Calculated properties

Crystal, Space group, Method, Remark, V/N [Å3/atom], experimental value
tetragonal Na2Au, I4/mcm, PBE, -, 25.8, volume 25.31 Å³/atom (diffraction)
triclinic Rh2AgCu, P1, PBEsol, -, 13.9, -
rhombohedral Y3ScIn4O12, R3, PBE, -, 13.6, -
wurtzite BeO, P63mc, MACE-MPA-0 (machine-learned potential), -, 7.1, volume 6.90 Å³/atom (diffraction)
monoclinic In6Te2SeS3, Cm, PBE+D3(BJ), -, 29.7, -
Al3InGa2P3As3, Cm, PET-MAD-S 1.6 (machine-learned potential), -, 22.4, -
monoclinic CuAl3, C2/m, PET-MAD-S 1.6 (machine-learned potential), -, 14.6, -
rhombohedral Hf2ZnHgO6, R3, MACE-MPA-0 (machine-learned potential), -, 13.0, -
tetragonal ZrTiO4, I-4m2, LDA, -, 12.5, -
IrPd3, Pm-3m, PBE, -, 15.0, -
monoclinic Al7InP2As2Sb4, Cm, PBE+D3, -, 26.2, -
Ru4Cu3Al3, C2/m, PET-OMat-S (machine-learned potential), -, 13.2, -
YTh3P8, Pm, PET-OMat-S (machine-learned potential), -, 21.1, -
Ti4HfRuC2N4, C2, PBE+D3(BJ)-ATM, -, 10.0, -
zinc-blende BP, F-43m, PBEsol, -, 11.6, volume 11.68 Å³/atom (diffraction)
monoclinic SnHfGeSiO8, P2, SevenNet-0 (machine-learned potential), -, 10.5, -
CoZn4O5, Immm, rigid-ion Morse (force field), -, 9.1, -
monoclinic CaMg2AsN, C2/m, LDA, -, 20.4, -
rhombohedral Sc4Zr2TiO12, R-3, rigid-ion Morse (force field), -, 11.7, -
GeSi3, Pmn21, PET-OMat-S (machine-learned potential), -, 21.1, -
monoclinic In3AuSn, Cm, PBEsol, -, 24.0, -
Al2GaNP2, P3m1, PET-OMAD-S (machine-learned potential), -, 17.1, -
TiCu, P4/mmm, PET-MAD-S 1.6 (machine-learned potential), doubtful: it relaxed to a cell whose proportions differ from the given one's by over 8%, 14.0, volume 14.08 Å³/atom (diffraction)
cubic Ba2PrSbO6, Fm-3m, SevenNet-l3i5 (machine-learned potential), -, 16.5, -